Computed values

According to MACE-MPA-0 (machine-learned potential), ordered Cd₀.₂Zn₀.₈O (Imm2) has a volume of 13.2 Å³ per atom.
At the MACE-MPA-0 (machine-learned potential) level, titanium vanadium oxide (TiVO₄) (Cmmm) (ε_biax = +0.8% in the (100) plane) shows a volume of 10.7 Å³ per atom.
At the DFT-LDA level, PtCu (Amm2) shows a volume of 13.8 Å³ per atom.
According to GGA-PBEsol, FeSbO₄ (Cmmm) (uniaxially strained by +1.2% along [010]) has a volume of 11.2 Å³ per atom.
At the GGA-PBEsol level, intermetallic V₂Al₅ (P4/mbm) (ε_biax = +1% in the (001) plane) shows a volume of 15.7 Å³ per atom.
According to PBE+U, potassium iron titanium oxide (KFeTi₃O₈) (Cm) has a volume of 12.1 Å³ per atom.
According to GGA-PBE, platinum nickel silicide (Pt₂NiSi₆) (P3̄m1) has a volume of 15.5 Å³ per atom.
At the PET-MAD-S 1.6 (machine-learned potential) level, Ga2AsSb (P3m1) shows a volume of 25.9 Å³ per atom.
According to DFT-LDA, CuPt-ordered In₀.₅Ga₀.₅Sb has a volume of 31.0 Å³ per atom.
According to GFN1-xTB (tight binding), h-BN (uniaxially strained by +1% along [112̄0]) has a volume of 9.3 Å³ per atom. Measurements on unstrained BN (P63/mmc) find a volume of 9.04 Å³/atom (diffraction).
At the GGA-PBE level, InMn2AlSn2 (P4mm) (spins ferromagnetic) shows a volume of 19.6 Å³ per atom.
At the GGA-PBEsol level, indium gallium aluminum antimonide (In₃GaAl₃Sb₇) (R3m) shows a volume of 31.5 Å³ per atom.